Simulation summary

compound & symmetry & system & functional & volume per atom [Å³/atom] & measured \\
\hline
CuFeHf2O6 & #146 & - & MACE-MPA-0 (machine-learned potential) & 11.9 & - \\
Pb5CdTe6 & #12 & uniaxial [100] strain of -2% & GFN1-xTB (tight binding) & 29.9 & - \\
Co2NiSi6 & #164 & (11-20)-plane biaxial strain: -1.2% & DFT (PBE) & 12.7 & - \\
Hf3SnO8 & #38 & - & MACE-MPA-0 (machine-learned potential) & 11.4 & - \\
MgZnGeSb2 & P-6m2 & at 0.5 GPa & WC & 26.2 & - \\
CoGeO3 & C2/c & no spin & r2SCAN meta-GGA & 10.3 & CoGeO3 (C2/c): volume 11.11 Å³/atom (diffraction) \\
In2AlAs2Sb & Imm2 & - & AM05 & 29.0 & - \\
VCrO2F2 & #15 & - & PBE+U & 14.5 & - \\
In3GaTe2S2 & #156 & (0001)-plane biaxial strain: +0.75% & PET-MAD-S 1.6+D3(BJ) (machine-learned potential) & 29.7 & - \\
B2NSb & #164 & - & rev-vdW-DF2 & 11.7 & - \\
SnZnO2 & #99 & - & r2SCAN+rVV10 & 16.7 & - \\
InGaN2 & #156 & (0001)-plane biaxial strain: +1% & GFN1-xTB (tight binding) & 15.2 & - \\
HfWNbC3 & #164 & external pressure of 15 GPa & DFT (PBE) & 10.9 & - \\
PbSiAs2 & R3m & - & PBE+D3(BJ) & 28.3 & - \\
LiAuTe & #70 & - & MACE-MPA-0 (machine-learned potential) & 26.8 & - \\
GaNbZr2H6 & #38 & external pressure of 1.5 GPa & rVV10 & 10.6 & - \\
CdHgSeTe & #160 & external pressure of 1 GPa & Stillinger-Weber (force field) & 30.0 & - \\
SrPd2AsP & #107 & - & DFT (PBEsol) & 18.3 & - \\
CdPbS2 & #123 & external pressure of 4 GPa & DFT (PBE) & 22.6 & - \\
Ti2SiGe3 & #5 & - & r2SCAN meta-GGA & 15.4 & - \\
SiO2 & #70 & - & DFT (PBE) & 14.1 & SiO2 (P3221): volume 12.57 Å³/atom (diffraction) \\
SrSnO3 & #63 & external pressure of 7.5 GPa & DFT (PBE) & 13.1 & SrSnO3 (Pnma) at ambient pressure: volume 13.13 Å³/atom (diffraction) \\
Mg2ZrSiO6 & R3 & - & rigid-ion Morse (force field) & 10.5 & - \\
Fe2P-type Ni2P & - & uniaxial [0001] strain of -2.4% & DFT (PBE) & 11.1 & unstrained Ni2P (P-62m): volume 11.17 Å³/atom (diffraction) \\